Ir2BeO4 [Pnma, orthorhombic]; HSE; heat of formation -1.21 eV per atom
Na2AgSb [Cmcm]; r²SCAN; heat of formation -0.45 eV per atom
Bi2Pd2Ba [P21/m, monoclinic]; r2SCAN+rVV10; heat of formation -0.71 eV per atom
AlNb [Cmmm, orthorhombic]; r²SCAN; heat of formation -0.35 eV per atom
Y3Zr2Sn2Sb [I4/mmm]; r²SCAN; heat of formation -0.86 eV per atom
Ir13Co5Mn2 [P3m1, trigonal]; r²SCAN; heat of formation -0.03 eV per atom
In2Zr6C [Fm-3m, cubic]; r²SCAN; heat of formation -0.44 eV per atom
Ga3Ni2 [P-3m1, trigonal]; r²SCAN; heat of formation -0.36 eV per atom
ordered BeTe0.25Se0.75 [Pmn21, orthorhombic]; HSE; heat of formation -0.80 eV per atom
GaZn12Ca5Sb12 [P-31m, trigonal]; HSEsol; heat of formation -0.45 eV per atom
KLiCa2Mg2Mn2V2(PO4)6 [P1]; r2SCAN+U; heat of formation -2.74 eV per atom
Zr3CsTe2 [P4/nmm, tetragonal]; rev-vdW-DF2; heat of formation -0.73 eV per atom
Ti16Lu15PbO56 [Cm, monoclinic]; r²SCAN; heat of formation -3.51 eV per atom
KSiAsTe [P21/c, monoclinic]; r²SCAN; heat of formation -0.53 eV per atom
Zn6Ba5Tl2Li5K5GeF36 [Cm, monoclinic]; r²SCAN; heat of formation -3.12 eV per atom
Ru8ScSi7 [Pm-3m, cubic]; revTPSS; heat of formation -0.80 eV per atom
GaCdPtMg [P-3m1, trigonal]; r²SCAN; heat of formation -0.59 eV per atom
Hg3AgPd4 [P4/mmm, tetragonal]; r²SCAN; heat of formation -0.21 eV per atom
Mg7Ga8SnSe12S8 [Pc]; HSE06+D3; heat of formation -1.06 eV per atom
NaNbSiSb [P4/nmm]; r2SCAN+rVV10; heat of formation -0.38 eV per atom
In2Li5SbTe2Se2S4 [P2, monoclinic]; r2SCAN+rVV10; heat of formation -0.91 eV per atom
ZrGe8Si3Se24 [C2, monoclinic]; r2SCAN+rVV10; heat of formation -0.42 eV per atom
Fe5Pt4Ge [P4/m]; r²SCAN; heat of formation -0.29 eV per atom
WV4C4 [I4/m, tetragonal]; r²SCAN; heat of formation -0.49 eV per atom
LaCa4O4N [I4/m, tetragonal]; HSE; heat of formation -2.62 eV per atom
RbAg2NbS4 [I-42m]; HSE; heat of formation -0.80 eV per atom
Ba3GaN3 [P63/m]; r²SCAN; heat of formation -0.69 eV per atom
Ga2BAs3 [Cmc21, orthorhombic]; r²SCAN; heat of formation -0.25 eV per atom
KW4N6 [Pmm2]; r²SCAN; heat of formation -0.52 eV per atom
HgZn3O4 [Pmn21]; r²SCAN; heat of formation -1.27 eV per atom
Sc6MoO12 [R-3]; r²SCAN; heat of formation -3.51 eV per atom
HfTiO4 [P21212]; HSE; heat of formation -3.37 eV per atom; vs lab value: HfTiO4 (orthorhombic alpha-PbO2 type, disordered, Pbcn): formation enthalpy = -2034 kJ/mol (powder, 298 K, oxide-melt solution calorimetry with tabulated oxide enthalpies)